DFT results

* defect chalcopyrite CdGa₂S₄ (space group #82): PBE calculated E_gap 2.09 eV [measured: band gap 3.44 eV (298 K, direct; nature of gap disputed, absorption)]
* Pb₂SSe (space group #129), at 1.5 GPa: LDA calculated E_gap 0.26 eV [measured: PbS0.5Se0.5 (alloy, Fm-3m) at ambient pressure: band gap 0.33 eV (300 K)]
* InGaAl₂O₆ (space group #8), +1.5% biaxial strain in the (010) plane, other dimensions held: PBE0@PBE calculated E_gap 5.02 eV
* KBH8O7 (space group P-1): HSE06@PBE calculated E_gap 6.25 eV
* Ge₃Si₃N₈ (space group #146), +1.5% uniaxial strain along [0001], other dimensions held: PBE0@PBE calculated E_gap 4.83 eV
* AlTaO₄ (space group #13): HSE06@PBE calculated E_gap 5.44 eV
* spinel MgSc₂S₄, on the lattice of MgIn2S4: PBE calculated E_gap 1.61 eV [measured: unstrained MgSc2S4 (Fd-3m): band gap 3.0 eV (powder, 300 K, optical)]
* Pb₂SnTiO₆ (space group #160): HSEsol calculated E_gap 4.07 eV
* Cd₇S₅Se₂ (space group #160), +2% uniaxial strain along [1-100]: PBEsol calculated E_gap 0.49 eV
* LuScPCl (space group #160): PBEsol calculated E_gap 0.00 eV
* Be2ZnCd3S6 (space group P1): HSE06@PBE calculated E_gap 3.05 eV
* TaSbO5 (space group Pm): HSE06@PBE calculated E_gap 3.04 eV
* ScIn₂GaO₆ (space group #146): PBE0 calculated E_gap 4.51 eV
* double perovskite Cs₂CuBiCl₆: PBE+D3 calculated E_gap 0.74 eV
* hcp Pd (space group P63/mmc), +1% biaxial strain in the (10-10) plane: r²SCAN calculated E_gap 0.00 eV [measured: unstrained Pd (Fm-3m): band gap 0 eV (a metal, no gap)]
* LaAgO2 (space group P-6m2), -3% biaxial strain in the (0001) plane: r²SCAN calculated E_gap 0.17 eV
* Ba2TiSnO6 (space group P4/mmm), at 16 GPa: HSE03 calculated E_gap 4.39 eV
* RbMnSb (space group #129): PBE calculated E_gap 0.66 eV
* Cd₃S₂Se (space group #156), -3% biaxial strain in the (0001) plane: PBE calculated E_gap 0.57 eV
* In₃GaAl₂N₆ (space group #8), -1% uniaxial strain along [100]: HSE06@PBE calculated E_gap 1.82 eV
* YScSi₂O₇ (space group #5), +1.5% biaxial strain in the (001) plane: r²SCAN calculated E_gap 5.09 eV
* CdMgSSe (space group #156), +1% biaxial strain in the (11-20) plane: PBE calculated E_gap 1.21 eV
* HfZrO₃S (space group #25), on the lattice of HfZrO3Se: PBEsol calculated E_gap 1.75 eV
* LiFeTiO₄ (space group #5): PBE0 calculated E_gap 3.92 eV
* CsTiOSe (space group Pmm2), on the lattice of RbTiOSe: LDA calculated E_gap 0.00 eV
* GeSe, sheet, +2% biaxial strain in its plane: LDA calculated E_gap 0.99 eV
* wurtzite ZnS (space group #186), +1% uniaxial strain along [0001], other dimensions held: HSE06@PBE calculated E_gap 3.13 eV [measured: unstrained ZnS (2H, P63mc): band gap 3.91 eV (2 K, gap at Gamma)]
* WMoN2 (space group P63/mmc): LDA calculated E_gap 0.00 eV
* K₂BiAsSnS₆ (space group #143), +1% biaxial strain in the (0001) plane: LDA calculated E_gap 1.29 eV
* 8H-SiC: PBE0@PBE calculated E_gap 3.31 eV [measured: band gap 2.86 eV (8H, indirect, exciton gap)]
* SnZnO₂ (space group #156): PBEsol+U calculated E_gap 0.66 eV
* Hf2Sn2S7Se (space group Cm): PBE0 calculated E_gap 1.74 eV